In2GaAlP4 in Cm, -3% biaxial strain in the (001) plane, other dimensions held / DFT (PBEsol) / strain energy: 23.98 meV per atom / average in-plane stress (tensile positive): -6.010 GPa
elemental selenium in #12 / PBE+D3(BJ) / minimum nearest-neighbour distance for Se: 2.650 Å
4H-carborundum in #186, (112̄0) in-plane biaxial strain of +2% / DFT (PBEsol) / out-of-plane strain ε⊥ for the (112̄0) orientation: -0.594 %
BaSrV₂O₇ in #71 / PBE+U / E_f: -2.8 eV/atom
BaAgTeF in #129 / DFT (PBEsol) / min. optical phonon freq. at Γ (imag. as negative): 34.38 1/cm / mean electronic dielectric constant ε∞: 6.649 / mean long-wavelength refractive index: 2.579
NbRuSb in #216, in the NbCoSb lattice / rVV10 / min. optical phonon freq. at Γ (imag. as negative): 215.7 1/cm
Cr2Ni3Zn in P4/mmm / MACE-MPA-0 (machine-learned potential) / E_f: 0.0 eV/atom
C40 tantalum disilicide in #181, +3% [11̄00] uniaxial strain / PET-OMAD-S (machine-learned potential) / strain energy: 11.36 meV per atom / uniaxial stress (tension positive): 8.187 GPa
matlockite-type BaFBr in #129 / CHGNet 0.3.0 (machine-learned potential) / average volume per atom: 26 Å3/atom; vs expt.: volume = 25.20 Å³/atom (diffraction)
IrCu₂Al in #123 / DFT (PBE) / average volume per atom: 13 Å3/atom
cubic rubidium trifluorocadmate / PBEsol+D3 / calculated energy gap: 3.1 eV
TiGeSiO6 in P2, -3.6% uniaxial strain along [001] / DFT (r2SCAN) / d_max from O to its first coordination shell: 1.806 Å / average Poisson strain: 1.291 %
hexagonal perovskite rubidium nickel trichloride, +2% strain along [0001], no Poisson relaxation / DFT (r2SCAN) / largest on-site spin moment: 1.577 μB / strain energy: 1.510 meV per atom / uniaxial stress (tension positive): 1.193 GPa; vs expt.: unstrained RbNiCl3 (P63/mmc): ordered moment = 1.2 μB (for Ni, neutron diffraction)
Ta₂NbCo₉ in #164, +3% [112̄0] uniaxial strain / PET-OMat-S (machine-learned potential) / strain energy: 9.080 meV per atom / uniaxial stress (tension positive): 7.772 GPa
MnLi in Pm-3m, on the lattice of MnV / DFT (PBE) / DOS near EF (about ±0.2 eV): 0.919 states/eV per atom / Fermi-surface average of vF: 2.689 10⁵ m/s / spin polarisation in the vicinity of the Fermi level: -65.65 % / largest on-site spin moment: 3.231 μB
Zr₂CuZnSi₄ in #115 / DFT (PBE) (remark: doubtful: it includes the strain energy of another functional's geometry) / E_f: -0.5 eV/atom